DFT-LDA run on orthorhombic AgZn₂AlS₂O₂ in Fmm2, No. 42 finished: excess enthalpy over a mechanical mixture of I4̄2m AgZn₂AlS₄ and I4̄2m AgZn₂AlO₄ = 63.42 meV per atom
r²SCAN run on TiSnO4 in Pmma, 2 + 2 superlattice finished: average nearest-neighbor distance around Sn (CN = 6) = 2.051 Å
TPSSh run on perovskite strontium germanate, at a pressure of 10 GPa finished: calculated direct gap Eg,dir = 2.879 eV; vs experiment: SrGeO3 (cubic perovskite, Pm-3m) at ambient pressure: smallest direct gap = 3.5 eV
evGW@r2SCAN run on monoclinic ordered In₀.₇₅Ga₀.₂₅P₀.₇₅As₀.₂₅ in Cm, No. 8, under biaxial strain of +1.2% in the (001) plane finished: calculated direct gap Eg,dir = 1.081 eV
HSE run on hexagonal SrInSn in P6₃mc, No. 186 finished: bulk modulus B0 = 34 GPa
GGA-PBEsol run on monoclinic Cu₂ZnSnSe₃S in Cm, No. 8 finished: mean atomic volume = 21.8 Å3/atom
r²SCAN run on monoclinic ordered Cs₂Te₀.₅Se₀.₅S₂ in Cm, No. 8 finished: mean clamped-ion dielectric constant = 4.085, directionally averaged long-wavelength refractive index = 2.021
PET-OMAD-S (machine-learned potential) run on orthorhombic VTa in Cmmm, No. 65 finished: mean atomic volume = 15.4 Å3/atom
rVV10 run on rhombohedral Bi₂SSe₂ in R3̄m, No. 166 (remark: doubtful: the gap is so narrow that the bands may be crossed or inverted) finished: calculated direct gap Eg,dir = 0.124 eV
DFT-LDA run on hexagonal Ta₂Zr₂VN₅ in P6̄m2, No. 187 finished: density of electronic states g(E) within roughly 0.2 eV on either side of the Fermi level = 0.414 states/eV per atom
optB88-vdW run on MgSiO3 in Ibam, +2.25% shear strain between [001] and [010] finished: calculated direct gap Eg,dir = 4.699 eV; vs experiment: unstrained MgSiO3 (enstatite, Pbca): band gap = 8.8 eV (300 K, normal-incidence specular reflectance)
r²SCAN run on Sc2IrZn in Fm-3m finished: λe-ph = 0.336, electronic mean free path at T = 300 K = 6.990 nm
PET-OMAD-S (machine-learned potential) run on orthorhombic ZrIrCu in Cmcm, No. 63 (remark: without LO-TO splitting) finished: highest-frequency Γ mode without LO–TO splitting = 235 1/cm
PET-MAD-S 1.6 (machine-learned potential) run on CdZn2S2Se in P3m1 finished: E_f = -0.89 eV per atom
GGA-PBEsol run on tetragonal Zr₂TiAu in P4/mmm, No. 123 finished: density of electronic states g(E) within roughly 0.2 eV on either side of the Fermi level = 0.872 states/eV per atom, Fermi velocity averaged over the Fermi surface = 2.575 10⁵ m/s
r²SCAN run on Cd2AlAsN4 in Pmn21 finished: calculated bandgap energy = 1.09 eV
HSE06@PBE run on CuAu-I Ga₀.₅Al₀.₅As, at a pressure of 1 GPa finished: calculated bandgap energy = 1.83 eV
r²SCAN run on orthorhombic ordered GaAs₀.₈Sb₀.₂ in Imm2, No. 44 finished: mh* (harmonic average over directions) = 0.102 mₑ
RPA@r2SCAN run on CoGaGe in F-43m finished: E_f = -0.08 eV per atom
rVV10 run on orthorhombic PtSSe in Pmn2₁, No. 31 finished: mean atomic volume = 21.3 Å3/atom
LAK run on rhombohedral Ca₂BiIO₆ in R3, No. 146 finished: mh* (harmonic average over directions) = 0.425 mₑ
rSCAN run on rhombohedral Ti₂InN in R3m, No. 160 finished: calculated bandgap energy = 0.00 eV; vs experiment: Ti2InN (Cr2AlC type, P63/mmc): band gap = 0 eV (a metal, no gap)
r²SCAN run on monoclinic CdPb₃Sn₂Se₄Te₂ in C2, No. 5 finished: mean atomic volume = 29.6 Å3/atom
PET-OMat-S (machine-learned potential) run on monoclinic MgAu₂SnSe₃Te in Cm, No. 8 finished: E_f = -0.35 eV per atom
r²SCAN run on triclinic ordered MgSb₀.₂₅As₁.₇₅ in P1, No. 1 finished: density ρ = 3.692 g/cm3, avg. NN distance rNN = 2.496 Å, a = 5.688 Å, lattice parameter b = 5.695 Å, cell parameter along the c axis = 10.32 Å, average nearest-neighbor distance around Sb (CN = 4) = 2.708 Å
r²SCAN run on orthorhombic ordered Ga₀.₇₅Al₀.₂₅As₀.₂₅Sb₀.₇₅ in Pmm2, No. 25, under biaxial strain of +1.2% in the (100) plane finished: mean atomic volume = 27.8 Å3/atom
EAM (force field) run on monoclinic Ta₅Pt in C2/m, No. 12, under biaxial strain of +1.5% in the (100) plane finished: mean atomic volume = 18.0 Å3/atom
OFR2 run on Al3AsSb2 in P-4m2 finished: electron band mass = 0.19 mₑ
r²SCAN run on tetragonal Ag₂GaBSe₄ in I4̄, No. 82 finished: lowest zone-centre optic mode frequency (negative when imaginary) = 22.05 1/cm, directionally averaged lattice thermal conductivity κL at 300 K = 0.795 W/m-K, lattice thermal conductivity κL along c at 300 K = 0.662 W/m-K, direction-averaged lattice contribution to the thermal conductivity at 300 K with every element isotopically pure = 0.800 W/m-K
r2SCAN+rVV10 run on tetragonal NiHfN₂ in I4₁/amd, No. 141 (remark: not the ground state; doubtful) finished: density of electronic states g(E) within roughly 0.2 eV on either side of the Fermi level = 0.435 states/eV per atom
GGA-PBEsol run on orthorhombic VIrO₄ in Cmmm, No. 65 finished: E_f = -1.63 eV per atom
PET-MAD-S 1.6+D3(BJ) (machine-learned potential) run on rhombohedral LaH₂I in R3̄m, No. 166, [112̄0]–[11̄00] shear strain: +3% finished: lowest zone-centre optic mode frequency (negative when imaginary) = 34.25 1/cm